First-principles data

According to DFT-HSE06, BiPS4 (No. 73) has a calculated direct band gap of 2.48 eV.
According to r2SCAN+D4, inverse spinel CuFe2O4 (Imma) has a calculated direct band gap of 0.64 eV.
At the G₀W₀@PBE level, hexagonal YAlO3 (P63/mmc) (on the r2SCAN structure) shows a calculated direct band gap of 6.25 eV.
At the HISS level, Bi4GeTe7 (P-3m1) (on the r2SCAN+rVV10 structure) shows a calculated direct band gap of 1.10 eV. Experiment gives it a band gap of 0.22 eV (0 K).
At the PBE0 level, Nd4InSbS9 (No. 96) (using the r²SCAN-relaxed structure) (remark: 4f levels left out) shows a calculated direct band gap of 3.81 eV.
According to CAM-B3LYP, rhombohedral Sb2Te3 (R-3m) (on the r2SCAN+rVV10 structure) has a calculated direct band gap of 2.26 eV.
According to PBE0, La3CuGeSe7 (No. 173) has a calculated direct band gap of 2.97 eV. In the lab, La3CuGeSe7 (P63) shows a band gap of 2.0 eV (hexagonal, approximate value).
At the HSEsol level, Na2ZnSn2S6 (No. 43) shows a calculated direct band gap of 2.84 eV. Experiment gives it a band gap of 2.71 eV (orthorhombic).
According to G₀W₀@r2SCAN, diamond cubic Si (using the r²SCAN-relaxed structure) has a calculated direct band gap of 3.42 eV. Measurements on it find a smallest direct gap of 3.37 eV (0 K, at Gamma point).
At the HLE17 level, SbSeI (No. 62) (r2SCAN+rVV10 optimized structure) shows a calculated direct band gap of 1.75 eV.
At the r2SCAN+rVV10 level, FeAl2O4 (Fd-3m) shows a calculated direct band gap of 0.77 eV.
At the B3LYP level, zinc-blende AlSb (r2SCAN+rVV10 optimized structure) shows a calculated direct band gap of 2.58 eV. When it is measured, the smallest direct gap is 2.22 eV (300 K, optical).
At the LAK level, orthorhombic Ba2SiO4 (Pnma) (on the r2SCAN structure) shows a calculated direct band gap of 5.48 eV.
According to G₀W₀@HSE06, BiTaO4 (Pnna) (on the r2SCAN structure) has a calculated direct band gap of 5.06 eV. Measurements on BiTaO4 (P-1) find a band gap of 3.06 eV (powder, UV-vis diffuse reflectance).
At the PBE0 level, tetragonal KBH4 shows a calculated direct band gap of 8.18 eV.
According to mBJ, β-Ga2Se3 (using the r²SCAN-relaxed structure) has a calculated direct band gap of 2.08 eV. Experimentally, Ga2Se3 (Cc) has a band gap of 1.98 eV (β, 300 K, electrical).
According to PBE0, orthorhombic PbCl2 has a calculated direct band gap of 5.67 eV. In the lab, it shows a band gap of 4.86 eV (orthorhombic, 5 K, from n=1 and n=2 excitons, assumed hydrogenic, exciton series).
According to DFT-HSE06, yellow-phase CsSnI3 (No. 62) has a calculated direct band gap of 2.82 eV.
At the DD-r2SCANH with spin-orbit coupling level, scheelite-type BaMoO4 (using the r²SCAN-relaxed structure) shows a calculated direct band gap of 7.05 eV. When it is measured, the optical gap is 4.43 eV (at an unstated temperature, by optical absorption, on a single crystal).
According to r2SCAN+D4, karrooite (MgTi2O5) has a calculated direct band gap of 3.32 eV. In experiments on it, the band gap is 3.6 eV (298 K).
At the mTASK level, zinc-blende CdTe (r2SCAN+rVV10 optimized structure) shows a calculated direct band gap of 2.27 eV. Experiment gives CdTe (F-43m) a band gap of 1.5 eV (bulk).
According to QSGW with the vertex, rhombohedral CsGeCl3 (No. 160) (r2SCAN+rVV10 optimized structure) has a calculated direct band gap of 3.64 eV.
At the PBE0 level, chalcopyrite CdGeAs2 (r2SCAN+rVV10 optimized structure) shows a calculated direct band gap of 1.07 eV. In experiments on it, the band gap is 0.53 eV.
At the MS2 level, CdCl2-type CoCl2 (R-3m) shows a calculated direct band gap of 2.20 eV. Experimentally, CoCl2 (R-3m) has an optical gap of 3.35 eV (single crystal, charge-transfer absorption edge).